Simulation summary

At the PBEsol level, RaAlInTe4 (I222) (+2.4% [100] uniaxial strain, lateral dimensions fixed) (remark: without LO-TO splitting) shows a maximum zone-center phonon frequency (no LO-TO splitting) of 298 cm-1.
According to PBEsol, TaWNb4 (Cmmm) (remark: without LO-TO splitting) has a maximum zone-center phonon frequency (no LO-TO splitting) of 218 cm-1.
At the PBEsol level, Sn2CSi (P-6m2) (remark: without LO-TO splitting) shows a maximum zone-center phonon frequency (no LO-TO splitting) of 555 cm-1.
According to PET-MAD-S 1.6 (machine-learned potential), Ga2Al3Sb5 (I-4m2) (remark: without LO-TO splitting) has a maximum zone-center phonon frequency (no LO-TO splitting) of 331 cm-1.
According to r2SCAN, InSb-IV (Cmcm) (+2.4% [100] uniaxial strain) (remark: without LO-TO splitting) has a maximum zone-center phonon frequency (no LO-TO splitting) of 164 cm-1. When unstrained InSb (zinc blende, F-43m) is measured, the highest zone-centre phonon is 180 cm⁻¹ (Raman spectroscopy).
According to N12, antiperovskite Sr3SnO (-2.4% biaxial strain parallel to (001)) (remark: without LO-TO splitting) has a maximum zone-center phonon frequency (no LO-TO splitting) of 298 cm-1.
At the PET-OMAD-S (machine-learned potential) level, ZrCu2Zn (Fm-3m) (remark: without LO-TO splitting) shows a maximum zone-center phonon frequency (no LO-TO splitting) of 224 cm-1.
At the MACE-MPA-0 (machine-learned potential) level, CoSi (Pnma) (+1.2% biaxial strain parallel to (001)) (remark: without LO-TO splitting) shows a maximum zone-center phonon frequency (no LO-TO splitting) of 368 cm-1. In the lab, unstrained CoSi (P213) shows a highest zone-centre phonon of 420 cm⁻¹ (single crystal, infrared reflectivity).
At the vdW-DF2 level, antiperovskite Ca3SnO (Pm-3m) (+0.75% biaxial strain in the (111) plane) (remark: without LO-TO splitting) shows a maximum zone-center phonon frequency (no LO-TO splitting) of 276 cm-1.
At the WC level, TaPt2 (Immm) (remark: without LO-TO splitting) shows a maximum zone-center phonon frequency (no LO-TO splitting) of 176 cm-1.
At the HSE06 level, Rb2NaBaF6 (Fm-3m) (remark: without LO-TO splitting) shows a maximum zone-center phonon frequency (no LO-TO splitting) of 370 cm-1.
At the PBEsol level, half-Heusler ZrIrSb (remark: without LO-TO splitting) shows a maximum zone-center phonon frequency (no LO-TO splitting) of 204 cm-1.
According to rVV10, AgSnGaF6 (P3) (remark: without LO-TO splitting) has a maximum zone-center phonon frequency (no LO-TO splitting) of 485 cm-1.
According to PBEsol, Ag3P11 (Cm) (remark: without LO-TO splitting) has a maximum zone-center phonon frequency (no LO-TO splitting) of 480 cm-1.
At the GAM level, InGa3PSb3 (P3m1) (+2% uniaxial strain along [0001], other dimensions held) (remark: without LO-TO splitting) shows a maximum zone-center phonon frequency (no LO-TO splitting) of 302 cm-1.
According to r2SCAN, Ti2Ni (I4/mmm) (+2.4% biaxial strain in the (001) plane) (remark: without LO-TO splitting) has a maximum zone-center phonon frequency (no LO-TO splitting) of 325 cm-1.
According to r2SCAN, Cd5S2Se3 (R3m) (+0.5% biaxial strain in the (0001) plane) (remark: without LO-TO splitting) has a maximum zone-center phonon frequency (no LO-TO splitting) of 287 cm-1.
At the MACE-MPA-0 (machine-learned potential) level, Ta2V3 (Fmmm) (remark: without LO-TO splitting) shows a maximum zone-center phonon frequency (no LO-TO splitting) of 265 cm-1.
According to r2SCAN, CdZn3S4 (R3m) (pressure: 3 GPa) (remark: without LO-TO splitting) has a maximum zone-center phonon frequency (no LO-TO splitting) of 362 cm-1.
According to PBEsol, In2GaAl2N5 (I-4m2) (remark: without LO-TO splitting) has a maximum zone-center phonon frequency (no LO-TO splitting) of 712 cm-1.
At the HSE06 level, SrHg2Ge2 (I4/mmm) (in the SrHg2In2 lattice) (remark: without LO-TO splitting) shows a maximum zone-center phonon frequency (no LO-TO splitting) of 115 cm-1.
At the PBEsol+D3 level, AuInI4 (I-4) (remark: without LO-TO splitting) shows a maximum zone-center phonon frequency (no LO-TO splitting) of 182 cm-1.
At the r2SCAN level, Ru2CuAl3 (Cmmm) (at 2.5 GPa) (remark: without LO-TO splitting) shows a maximum zone-center phonon frequency (no LO-TO splitting) of 401 cm-1.
At the PET-OMat-S (machine-learned potential) level, TiZr2MoN4 (P3m1) (remark: without LO-TO splitting) shows a maximum zone-center phonon frequency (no LO-TO splitting) of 542 cm-1.
At the PET-OMat-S (machine-learned potential) level, Ti3Mo3Sb2 (R32) (remark: without LO-TO splitting) shows a maximum zone-center phonon frequency (no LO-TO splitting) of 263 cm-1.
At the r2SCAN level, NaPtO6I (P312) (remark: without LO-TO splitting) shows a maximum zone-center phonon frequency (no LO-TO splitting) of 674 cm-1.
At the HSE06 level, ScPtPdIn (F-43m) (-1.2% biaxial strain parallel to (111)) (remark: without LO-TO splitting) shows a maximum zone-center phonon frequency (no LO-TO splitting) of 228 cm-1.
At the PBEsol level, HgCd3S2Te2 (P3m1) (remark: without LO-TO splitting) shows a maximum zone-center phonon frequency (no LO-TO splitting) of 273 cm-1.
According to PBEsol, V2Co3 (Immm) (at 12 GPa) (remark: without LO-TO splitting) has a maximum zone-center phonon frequency (no LO-TO splitting) of 318 cm-1.
At the HSE06 level, Ca2AuGa3 (Cm) (remark: without LO-TO splitting) shows a maximum zone-center phonon frequency (no LO-TO splitting) of 211 cm-1.
According to PBEsol, CdMg4S2Se3 (Imm2) (remark: without LO-TO splitting) has a maximum zone-center phonon frequency (no LO-TO splitting) of 354 cm-1.
At the PBEsol level, Sr2TiRuO6 (I4/m) (at 5 GPa) (remark: without LO-TO splitting) shows a maximum zone-center phonon frequency (no LO-TO splitting) of 832 cm-1.